DFT results

Experimentally, unstrained CdS (P63mc) has an electronic permittivity of 5.32 and a refractive index of 2.32. DFT-LDA predicts that wurtzite CdS (P63mc) (-2.4% uniaxial strain along [11-20]) (remark: doubtful) has an ε_∞ (isotropic average) of 6.607 and a mean long-wavelength refractive index of 2.570.

r2SCAN+rVV10 predicts that CdSnGe2O7 (C2) (-2.4% biaxial strain in the (001) plane, other dimensions held) has a directionally averaged hole effective mass (harmonic mean) of 2.227 m_0, a strain energy E_s of 15.45 meV/atom and an avg. in-plane stress (+ = tension) of -7.660 GPa.

MACE-MPA-0 (machine-learned potential) predicts that Fe5Co4Ni (P4/mmm) has a minimum optical phonon frequency ω_min at the Γ point (imaginary modes negative) of 89.86 cm⁻¹.

In experiments on SrTiO3 (cubic perovskite, Pm-3m), the highest zone-centre phonon is 546 cm⁻¹ (earlier experimental reports). GGA-PBEsol predicts that SrTiO3 (Amm2) (remark: without LO-TO splitting) has a highest Γ-point phonon frequency of 543 cm⁻¹.

DFT-LDA gives In3GaS4 (P3m1) an electron band mass of 0.12 m_0.

AM05 predicts that CaMgPI (R3m) has a volume of 26.4 Å^3/atom.

GGA-PBEsol gives CdCO (I212121) (+3% biaxial strain in the (001) plane) a volume of 17.9 Å^3/atom.

r²SCAN predicts that NbMoO4 (C2/m) (+2.4% (010) biaxial strain) has a volume of 11.9 Å^3/atom.

GGA-PBE predicts that YScInN3 (P-3m1) (+1% biaxial strain in the (0001) plane) has a theoretical smallest direct gap of 1.132 eV.

GGA-PBEsol predicts that CrVO4 (Cmmm) (-3% strain applied along the [001] axis) has a net spin moment of 0.49 μB/atom.

r²SCAN predicts that ZrAs2 (Pnma) (+2.25% shear, axes [100] and [010]) has a mean distance to the closest neighbouring atom of 2.705 Å, a distance from zirconium to the closest atom in its first coordination shell of 2.784 Å and a largest Zr–ligand distance in the first coordination shell of 2.976 Å.

DFT-LDA gives GaP (R-3m) (-1.5% (0001) biaxial strain) a strain energy E_s of 5.798 meV/atom and an avg. in-plane stress (+ = tension) of -3.131 GPa.

PET-OMat-S (machine-learned potential) predicts that In4AlP5 (Imm2) (-2.4% (100) biaxial strain) has a strain energy E_s of 11.90 meV/atom and an avg. in-plane stress (+ = tension) of -3.194 GPa.

GGA-PBE gives GaAlSb2 (R3m) (uniaxially strained by -4.5% along [11-20], zero transverse strain) (remark: doubtful) an electron band mass of 0.16 m_0.

PBE+D3(BJ) gives HfZrS4 (P-3m1) (-1.6% strain applied along the [1-100] axis) an electron band mass of 0.52 m_0.

DFT-LDA gives TiSnSe4 (P2/m) a D(E_F) of 0.334 states/eV per atom.